{"compound": "LaIrSiP", "space_group": "P4/nmm", "method": "TM", "density of states N(E) averaged over approximately E_F ± 0.2 eV [states/eV per atom]": 0.359}
{"compound": "C18H8N4O2", "space_group": "#12", "system": "at p = 0.5 GPa", "method": "HSE06+D3", "d_max from C to its first coordination shell [Å]": 1.479, "volume change [%]": -3.045}
{"compound": "C18H22Al2O4Se2", "space_group": "#2", "system": "at p = 3 GPa", "method": "HSE06+D3", "volume [Å^3/atom]": 9.3, "observed": "C18H22Al2O4Se2 (P-1) at ambient pressure: volume 11.39 Å³/atom (163 K, diffraction)"}
{"compound": "kesterite copper zinc germanium sulfide", "system": "uniaxially strained by -3% along [110]", "method": "TASK", "theoretical VBM–CBM gap [eV]": 1.47, "observed": "unstrained Cu2ZnGeS4 (kesterite, I-4): band gap 1.85 eV (direct)"}
{"compound": "CsRbOsCl4Br2", "space_group": "#119", "method": "PBEsol+SOC", "total magnetic moment per atom [μ_B/atom]": 0.16}
{"compound": "Sc2PtAl4Ge2", "space_group": "#139", "method": "DFT (r2SCAN)", "volume [Å^3/atom]": 17.9}
{"compound": "C6H4Br2O2Se", "space_group": "#7", "system": "at p = 2 GPa", "method": "r2SCAN+D3(BJ)", "lowest q = 0 optical phonon frequency ν_opt (minus sign if imaginary) [cm^-1]": 30.59}
{"compound": "Ga2AlP3", "space_group": "#8", "system": "under biaxial strain of +2% in the (010) plane", "method": "PET-OMAD-S (machine-learned potential)", "volume [Å^3/atom]": 20.8}
{"compound": "Na2LiSbSe4", "space_group": "#82", "system": "fixed Na2LiPSe4 cell", "method": "TASK", "m_h* (harmonic average over directions) [mₑ]": 1.006, "50th-percentile optical transition energy [eV]": 6.244}
{"compound": "chalcopyrite CdGeP2", "space_group": "I-42d", "system": "+0.8% biaxial strain in the (110) plane", "method": "hybrid DFT (HSE06)", "theoretical VBM–CBM gap [eV]": 1.65, "observed": "unstrained CdGeP2 (chalcopyrite, I-42d): band gap 1.8 eV (298 K)"}
{"compound": "MoVSeTe3", "space_group": "P3m1", "method": "r2SCAN+rVV10", "remark": "doubtful: it includes the strain energy of another functional's geometry", "formation energy from the elements [eV/atom]": -0.45}
{"compound": "Ti2Sn", "space_group": "P63/mmc", "method": "DFT (r2SCAN)", "formation energy from the elements [eV/atom]": -0.38}